Calculations on Si2CGe in P6_3mc with PBE yield a theoretical energy band gap of 0.00 eV. Calculations on Cu3PtNi2Ir3 in P31m with SCAN yield a theoretical energy band gap of 0.00 eV. Calculations on a (100)-oriented surface of HfSiTe in P4/nmm (slab thickness = 9.1 Å) with PBE yield a theoretical energy band gap of 0.00 eV. With LDA+SOC, we obtain for ZrTe2 in P-3m1 a theoretical energy band gap of 0.00 eV. Calculations on rock-salt BiLu in Fm-3m with WC yield a theoretical energy band gap of 0.00 eV. As measured, it has a band gap of 0 eV (metallic, no gap). Calculations on the (11-20) surface of Al2PAs in P3m1 (9.8 Å film) with HSE06@PBE yield a theoretical energy band gap of 2.37 eV. With PBE0@PBE, we obtain for the (001) surface of Hf2N2O in C2/c (9.6 Å film) a theoretical energy band gap of 2.41 eV. With PBEsol, we obtain for the (110) surface of rock-salt ZnO in Fm-3m (10.7 Å film) a theoretical energy band gap of 0.00 eV. In the lab, bulk ZnO (phase not stated) shows a band gap of 3.2 eV (near room temperature). Calculations on LiCu2F5 in Cmcm with PBEsol yield a theoretical energy band gap of 0.00 eV. Calculations on a (10-10)-oriented surface of LuF3 in P-3m1 (slab thickness = 6.7 Å) with HSE06@PBE yield a theoretical energy band gap of 9.54 eV. Calculations on a (100) thin film of WTaGe2Si2 (thickness ≈ 8 Å, indices referred to the ordered cell, Pt substituted for the outermost Ge) with PBEsol yield a theoretical energy band gap of 0.00 eV. Calculations on Hf2Cd in I4/mmm with r²SCAN+rVV10 yield a theoretical energy band gap of 0.00 eV. Calculations on a 2D sheet of SnPbO2 in P4mm (2-layer slab) with LDA yield a theoretical energy band gap of 1.13 eV. Calculations on TiZrSe2Te2 in Pm with optB86b-vdW yield a theoretical energy band gap of 0.00 eV. Calculations on MgO in P4/mmm with rev-vdW-DF2 yield a theoretical energy band gap of 1.82 eV. As measured, MgO (Fm-3m) has a band gap of 7.67 eV (ground-state structure, not zinc-blende; at Γ). With HSE06, we obtain for a (010)-oriented surface of PtTiSi in Pnma (slab thickness = 5.7 Å) a theoretical energy band gap of 0.00 eV. Calculations on a 2D sheet of Janus SnSSe in P3m1 (3-layer slab) with HSEsol yield a theoretical energy band gap of 1.26 eV. Measurements on SnSSe (alloy, P-3m1) find a band gap of 1.59 eV (nanostructure, diffuse reflectance). With rev-vdW-DF2, we obtain for a sheet of PbSnSe3 a theoretical energy band gap of 0.00 eV. With PBE+D3(BJ)-ATM, we obtain for GaAlIn2P3As in Cm a theoretical energy band gap of 0.99 eV. With PBE+D3(BJ), we obtain for SnPt2Se6 in R-3 a theoretical energy band gap of 0.00 eV. With BLYP, we obtain for a (001)-oriented surface of B27 FeB (slab thickness = 6.0 Å) a theoretical energy band gap of 0.00 eV. In experiments on bulk FeB (Pnma), the band gap is 0 eV (a metal, no gap). With HSE06, we obtain for a 2D sheet of ZnPS3 in C2/m (2-layer slab) a theoretical energy band gap of 3.25 eV. Experiment gives bulk ZnPS3 (C2/m) a band gap of 3.5 eV. With PBE+D3(BJ), we obtain for a sheet of In3GaSe3S in Pm (3 layers) a theoretical energy band gap of 0.86 eV. Calculations on FeCo4Pd in Cm with PBEsol yield a theoretical energy band gap of 0.00 eV.